Simulation summary

Q: What does PET-MAD-S 1.6 (machine-learned potential) give for delta-WN (space group P$\bar{6}$m2, hexagonal)?
A: The lowest Γ-point phonon frequency excluding acoustic modes (imaginary reported as negative) is 397.5 1/cm.

Experiment gives unstrained HfO2 (P21/c) a volume of 11.53 Å³/atom (diffraction).
Task: estimate the rev-vdW-DF2 result for o-HfO$_{2}$ (space group Pca2$_{1}$, orthorhombic) (+0.8% axial strain in the [010] direction).
Answer: average volume per atom 11.0 A^3/atom

Measurements on unstrained InN (P63mc) find a volume of 15.39 Å³/atom (diffraction).
Task: estimate the DFT (PBE) result for InN (-1.5% axial strain in the [0001] direction).
Answer: average volume per atom 16.2 A^3/atom

Q: What does DFT (PBEsol) give for In$_{2}$YAl$_{3}$N$_{6}$ (space group Cm, monoclinic) ((001) in-plane biaxial strain of +1%)?
A: The computed E$_{g}$^dir is 1.567 eV.

Q: What does HSE06+D3(BJ) give for LuSiGeNbO$_{8}$ (space group I$\bar{4}$m2, tetragonal)?
A: The computed E$_{g}$^dir is 4.865 eV.

Q: What does DFT (PBEsol) give for YSc2GaN4 (space group I4/mmm) (-3% biaxial strain in the (100) plane)?
A: The E(ε) − E(0) is 32.05 meV/atom and the mean in-plane stress σ$_{∥}$ (positive = tensile) is -15.55 GPa.

Experiment gives CaO (Fm-3m) a band gap of 6.9 eV (direct, from optical data).
Q: What does WC give for rock-salt CaO (space group Fm-3m)?
A: The computed energy band gap is 3.53 eV.

Task: estimate the SevenNet-0+D3(BJ) (machine-learned potential) result for ordered K$_{0.5}$Li$_{0.5}$Ta$_{0.5}$Nb$_{0.5}$S$_{3}$ (space group R3, rhombohedral).
Answer: elastic tensor component C$_{11}$ 54.70 GPa, elastic tensor component C$_{12}$ 52.71 GPa, elastic tensor component C$_{13}$ 29.73 GPa, elastic tensor component C$_{33}$ 57.51 GPa and elastic tensor component C$_{44}$ -18.45 GPa

Q: What does DFT (PBEsol) give for ordered Hf$_{0.5}$Ti$_{0.5}$SiO$_{4}$ (space group I$\bar{4}$m2, tetragonal)?
A: The average electron effective mass is 3.32 m₀.

Task: estimate the DFT (PBEsol) result for Ga3AlP4 (space group P3m1).
Answer: average volume per atom 20.2 A^3/atom

Task: estimate the DFT (r2SCAN) result for ordered In$_{0.25}$Ga$_{0.5}$Al$_{0.25}$Sb (space group Pmm2, orthorhombic).
Answer: longest In bond length in the first coordination shell 2.804 Å

Q: What does DFT (PBE) give for Fe$_{4}$CdB$_{4}$Pb (space group Cmmm, orthorhombic)?
A: The longest B bond length in the first coordination shell is 1.785 Å.

Q: What does SevenNet-l3i5 (machine-learned potential) give for Pb$_{4}$SnSe$_{5}$ (space group I4/mmm, tetragonal)?
A: The average volume per atom is 29.7 A^3/atom.

Task: estimate the WC result for Cr2PI (space group Pmn21).
Answer: DOS within ~0.2 eV of E$_{F}$ 0.661 states/eV per atom and maximum local spin moment 2.862 μB

Task: estimate the DFT (PBE) result for Li$_{2}$Ni$_{3}$C$_{2}$ (space group Pbam, orthorhombic).
Answer: magnetic moment 0.00 μ_B/atom

Q: What does PET-OMat-S (machine-learned potential) give for Ta$_{6}$NbC$_{7}$ (space group Immm, orthorhombic) ((010) in-plane biaxial strain of -2%)?
A: The average volume per atom is 10.9 A^3/atom.

Task: estimate the GW (G₀W₀@PBE) result for ZrPtS$_{4}$ (space group P2/m, monoclinic).
Answer: computed energy band gap 1.24 eV

Task: estimate the DFT (PBE) result for Er$_{3}$Hf$_{6}$Mo$_{4}$Ni (space group P6$_{3}$/mmc, hexagonal).
Answer: lattice parameter a 9.010 Å and c-axis length 8.308 Å

Q: What does DFT (r2SCAN) give for CdPb$_{2}$SeTe$_{2}$ (space group P3m1, trigonal) (remark: without LO-TO splitting)?
A: The highest optical phonon frequency at Γ is 145 1/cm.

Q: What does DFT (PBEsol) give for LiInSi$_{2}$O$_{6}$ (space group Pmm2, orthorhombic)?
A: The average electron effective mass is 0.42 m₀.

Q: What does DFT (LDA) give for TiVO$_{4}$ (space group I$\bar{4}$m2, tetragonal) (remark: doubtful: the average over energy may be far from the value at the Fermi level itself, and can even change the other way)?
A: The DOS within ~0.2 eV of E$_{F}$ is 0.538 states/eV per atom and the spin polarisation near the Fermi level is 91.77 %.

Task: estimate the HSE06@PBE result for InAlO$_{3}$ (space group P6$_{3}$/mmc, hexagonal).
Answer: computed E$_{g}$^dir 4.350 eV

Task: estimate the hybrid DFT (HSE06) result for a freestanding sheet of GaBCO (remark: doubtful).
Answer: VBM depth below vacuum 6.85 eV

Q: What does MACE-MPA-0 (machine-learned potential) give for TaMoN2 (space group P63/mmc)?
A: The average volume per atom is 10.6 A^3/atom.

Task: estimate the DFT (PBE) result for WMoN2 (space group P3m1) (+1.5% biaxial strain in the (11-20) plane).
Answer: strain component in the direction normal to (11$\bar{2}$0) -1.905 %

Task: estimate the PBE0@PBE result for ordered W$_{0.25}$Mo$_{0.75}$Te$_{2}$ (space group Pmm2, orthorhombic) ((010) in-plane biaxial strain of -1%).
Answer: computed E$_{g}$^dir 1.951 eV

Task: estimate the DFT (LDA) result for ordered In$_{0.25}$Ga$_{0.75}$Sb$_{0.5}$As$_{0.5}$ (space group Amm2, orthorhombic).
Answer: formation energy per atom -0.15 eV atom⁻¹

In the lab, CaMn2Sb2 (P-3m1) shows a = 4.536, c = 7.493 Å (single crystal, single-crystal XRD).
Q: What does DFT (PBE) give for CaMn2Sb2 (space group P-3m1)?
A: The lattice parameter a is 4.459 Å, the c-axis length is 7.464 Å, the density is 5.084 g/cc, the mean nearest-neighbor separation is 2.762 Å, the minimum distance from Mn to its nearest neighbors is 2.650 Å and the longest Mn bond length in the first coordination shell is 3.074 Å.

Q: What does PBE+D3(BJ) give for Ta$_{2}$NbSe$_{2}$Te$_{4}$ (space group Cm, monoclinic) (+0.75% axial strain in the [001] direction)?
A: The longest Nb bond length in the first coordination shell is 3.168 Å and the mean ε$_{trans}$ is -0.157 %.

Q: What does PET-OMat-S (machine-learned potential) give for ordered Mg$_{0.5}$Zn$_{0.5}$In$_{2}$O$_{4}$ (space group F$\bar{4}$3m, cubic) ((001) in-plane biaxial strain of -1%)?
A: The E(ε) − E(0) is 1.386 meV/atom and the mean in-plane stress σ$_{∥}$ (positive = tensile) is -1.746 GPa.

Q: What does DFT (r2SCAN) give for ordered Hf$_{0.25}$Zr$_{0.75}$S$_{2}$ (space group I$\bar{4}$2m, tetragonal) (under an applied pressure of 1 GPa)?
A: The average electron effective mass is 0.31 m₀.

Task: estimate the rigid-ion Morse (force field) result for Sn3SiO8 (space group R-3) (+1.5% biaxial strain in the (10-10) plane).
Answer: E(ε) − E(0) 6.001 meV/atom and mean in-plane stress σ$_{∥}$ (positive = tensile) 6.051 GPa